{"formula": "monoclinic Li2ZrO3", "sg": "C2/c", "xc": "r2SCAN0", "volume [Å³ per atom]": 10.0}
{"formula": "Bi2Ga4O9", "sg": "No. 55", "xc": "DFT-PBEsol", "volume [Å³ per atom]": 13.0, "expt.": "volume = 12.27 Å³/atom (293 K, diffraction)"}
{"formula": "Ba2SrWO6", "sg": "C2/m", "xc": "DFT-HSE06", "volume [Å³ per atom]": 15.8}
{"formula": "PbCu2MgSe4", "sg": "No. 82", "xc": "DFT-r2SCAN", "volume [Å³ per atom]": 24.8}
{"formula": "Pd3PtSe4", "sg": "No. 84", "xc": "DFT-r2SCAN", "volume [Å³ per atom]": 20.1}
{"formula": "AuI3", "sg": "P21/c", "xc": "r2SCAN+rVV10", "volume [Å³ per atom]": 37.1}
{"formula": "Sc2Se2S", "sg": "No. 70", "xc": "r2SCAN+rVV10", "volume [Å³ per atom]": 22.8}
{"formula": "Hf2MoTl", "sg": "P4/mmm", "xc": "DFT-PBEsol", "volume [Å³ per atom]": 19.7}